DFT results

WC run on TiCu3LiSe4 (space group P-43m, #215) finished: energy of formation = -0.70 eV/atom
DFT (PBEsol) run on CuPd3 (space group I4/mmm, #139) (remark: doubtful: the average over energy may be far from the value at the Fermi level itself, and can even change the other way) finished: density of states within about 0.2 eV of the Fermi level = 1.363 states/eV per atom
DFT (PBEsol) run on Sb2Al3N5 (space group I-4m2, #119), pressure: 3 GPa finished: density of states within about 0.2 eV of the Fermi level = 0.208 states/eV per atom
vdW-DF3-opt1 run on Zr4CN3 (space group R-3m, #166) finished: density of states within about 0.2 eV of the Fermi level = 0.305 states/eV per atom
DD-RSH-CAM run on K2CsSb (space group Fm-3m, #225), (001) biaxial strain, ε = -3% finished: calculated band gap = 1.72 eV; vs experiment: K2CsSb (cubic, AlCu2Mn type, Fm-3m): band gap = 1.0 eV (p-type)
DFT (PBEsol) run on Cd4Se3S (space group P-43m, #215) finished: highest zone-centre vibration of the computed cell = 256.3 cm⁻¹, energy of mixing from CdS and CdSe in the F-43m structure = 4.231 meV/atom
DFT (PBEsol) run on ZnSr2BaSi2O8 (space group P-3m1, #164), (11-20) biaxial strain, ε = -0.75% finished: volume = 12.9 Å³/atom
r2SCAN meta-GGA run on Ti4N3O (space group Cmmm, #65) finished: electron-phonon coupling constant λ = 0.524, electrons' mean free path at 300 K = 4.614 nm
r2SCAN meta-GGA run on Ga2Ge2O7 (space group C2/m, #12) finished: volume = 11.2 Å³/atom
rev-vdW-DF2 run on PbMg4Te2Se3 (space group Cm) (remark: doubtful: it includes the strain energy of another functional's geometry) finished: energy of formation = -0.92 eV/atom
DFT (PBEsol) run on In3CsBr4 (space group Cmmm, #65) finished: volume = 37.2 Å³/atom
PET-OMAD-S (machine-learned potential) run on Zn4SeTe3 (space group R3m, #160) finished: shear modulus (Hill average) = 23.86 GPa, Young's modulus (Hill average) = 61.93 GPa, elastic constant C11 = 89.02 GPa, elastic constant C12 = 34.97 GPa, elastic constant C13 = 29.30 GPa, elastic constant C33 = 94.86 GPa
MS-B86bl run on eta-Mn3N2 (space group I4/mmm), -2.4% uniaxial strain along [001] finished: net moment = 0.00 μB/atom
PET-OMat-S (machine-learned potential) run on TaNbSiC3 (space group P3m1) finished: energy of formation = 0.08 eV/atom
DFT (PBEsol) run on CaAu2SiTe4 (space group I-42m, #121) finished: calculated smallest direct gap = 0.345 eV
TASK run on Cs2SnS2O8 (space group R-3m) finished: calculated smallest direct gap = 5.527 eV
AM05+U run on ZnCaTeO5 (space group C2/c, #15) finished: mean electron mass = 0.37 m_e
DFT (PBEsol) run on Cu2TaTiGe4 (space group P4mm, #99) finished: energy of formation = -0.34 eV/atom
DFT-LDA run on PbSiS2Se2 (space group C2, #5) (remark: doubtful: it relaxed to a cell whose proportions differ from the given one's by over 8%; without LO-TO splitting) finished: top optical phonon = 530 cm-1
r²SCAN-L run on FeInBaF6 (space group P3m1, #156) finished: volume = 14.8 Å³/atom
r2SCAN meta-GGA run on AuRbC2 (space group P4/mmm, #123), -3% strain applied along the [001] axis (remark: without LO-TO splitting) finished: top optical phonon = 2138 cm-1; vs experiment: unstrained AuRbC2 (P4/mmm): highest zone-centre phonon = 1991 cm⁻¹ (powder, Raman)
DFT (PBEsol) run on Zn2CdMg2S5 (space group R3m, #160) (remark: without LO-TO splitting) finished: top optical phonon = 400 cm-1
r2SCAN meta-GGA run on cubic BP finished: calculated band gap = 1.41 eV; vs experiment: band gap = 2.0 eV (300 K)
r2SCAN meta-GGA run on Ga2Ni4ZrY (space group P-6m2, #187) finished: phonon-limited resistivity at 300 K = 25.9 μΩ cm
DFT (PBEsol) run on NbNaRb2O4 (space group I-42m, #121) finished: mean electron mass = 0.61 m_e
DD-r²SCANH run on A-Gd2O3, [1-100]–[0001] shear strain: +3.38% finished: largest spin moment on one atom = 6.935 μB
OFR2 run on RhSn2 (space group Fm-3m) finished: volume = 21.1 Å³/atom; vs experiment: RhSn2 (I4/mcm): volume = 19.25 Å³/atom (diffraction)
PET-OMAD-S (machine-learned potential) run on AlRu2Sc3 (space group P4/mmm, #123) (remark: without LO-TO splitting) finished: top optical phonon = 326 cm-1
DFT (PBEsol) run on PtSrTeO6 (space group P312, #149), (0001) biaxial strain, ε = -4.5% finished: calculated band gap = 2.54 eV
DFT (PBEsol) run on Rh5Mg (space group P-62m, #189), (0001) biaxial strain, ε = +2% finished: lowest optical phonon at the zone centre (negative if imaginary) = 126.4 cm⁻¹
HSE06 hybrid DFT run on PdHfSi (space group P-6m2, #187) finished: volume = 16.2 Å³/atom; vs experiment: PdHfSi (Pnma): volume = 16.05 Å³/atom (diffraction)
DFT (PBEsol) run on GaNiY (space group P-6m2, #187) finished: lowest optical phonon at the zone centre (negative if imaginary) = 140.6 cm⁻¹